Calculated properties

crystal  space group  system  functional  remark  result  experimental value
wolframite-type MoNiO4  -  -1% biaxial strain in the (001) plane  PBEsol  not the ground state  largest spin moment on one atom 1.460 μB; energy relative to the unstrained cell 1.817 meV/atom; mean in-plane stress, positive in tension -2.841 GPa  unstrained MoNiO4 (C2/m): ordered moment = 1.62 μB (for Ni, 1.5 K, neutron powder diffraction)
Cd2RaSb2  P-3m1  at 4 GPa  HSE06  -  change in volume -8.140 %  -
BaLa2O3  P-3m1  -  PBEsol  -  formation energy -2.8 eV per atom  -
LaZnAl2Si  I4mm  -  PBEsol  -  bulk modulus 87 GPa  -
GaTi2  P-62m  -  HSEsol  -  density of states within about 0.2 eV of the Fermi level 0.420 states/eV per atom  -
Au5Ca  F-43m  -  LDA  -  formation energy -0.4 eV per atom  -
B5N4P  I-4  -  TASK  -  hole mass (harmonic mean over directions) 0.494 m_e  -
Mg2SeTe  I-42d  -1.5% biaxial strain in the (100) plane  PET-OMat-S (machine-learned potential)  -  mean lattice thermal conductivity at 300 K 8.446 W/(m K); lattice thermal conductivity across the c axis at 300 K 8.701 W/(m K); lattice thermal conductivity along the c axis at 300 K 7.936 W/(m K); mean lattice thermal conductivity at 300 K with a single isotope of each element 8.737 W/(m K)  -